| formula | symmetry | system | functional | volume [Å³ per atom] | measured |
|---|---|---|---|---|---|
| rhombohedral Mg₄Zn₃O₇ | R3̄m | under 2 GPa | r2SCAN | 9 | - |
| rhombohedral Co₅Pd₃ | R3m | under 5 GPa | PBEsol | 12 | - |
| cubic Ba₂TlNbO₆ | Fm3̄m | - | MACE-MPA-0 (machine-learned potential) | 16 | - |
| Si4CSn3 | Pmm2 | +1% biaxial strain in the (001) plane | r2SCAN | 22 | - |
| cubic La₃ZnO | Pm3̄m | - | r2SCAN | 25 | - |
| monoclinic Al₆NP₃As₂ | Pm | - | r2SCAN | 19 | - |
| trigonal AgLi₂IrH₆ | P3̄m1 | (0001)-plane biaxial strain: +1% | AM05 | 11 | - |
| orthorhombic In₃GaSb₄ | I2₁2₁2₁ | - | PBEsol | 33 | - |
| tetragonal FeAsO₄ | I4₁/a | under 6 GPa | r2SCAN | 10 | FeAsO4 (P21/c) at ambient pressure: volume = 12.36 Å³/atom (diffraction) |
| Ba5SrLa2In8 | I4/mmm | -1% biaxial strain in the (100) plane | r2SCAN | 35 | - |
| orthorhombic ZrGeO₄ | Cmmm | - | SevenNet-0 (machine-learned potential) | 11 | ZrGeO4 (I41/a): volume = 10.41 Å³/atom (diffraction) |
| rhombohedral In₂Ga₃P₄Sb | R3m | [112̄0] axis strained uniaxially by -4.5% | r2SCAN | 24 | - |
| H4MnAs3NS6 | R3 | +2.25% biaxial strain in the (0001) plane | PBEsol | 17 | unstrained H4MnAs3NS6 (R3): volume = 17.63 Å³/atom (93 K, diffraction) |
| monoclinic TaAs₂ | C2/m | [010] axis strained uniaxially by +3% | SOGGA | 18 | - |
| PtNiF2 | R-3m | +1.2% biaxial strain in the (0001) plane | r²SCAN+rVV10 | 14 | - |
| rhombohedral CdGeO₃ | R3̄c | under 5 GPa | PET-OMAD-S (machine-learned potential) | 10 | CdGeO3 (C2/c) at ambient pressure: volume = 13.41 Å³/atom (diffraction) |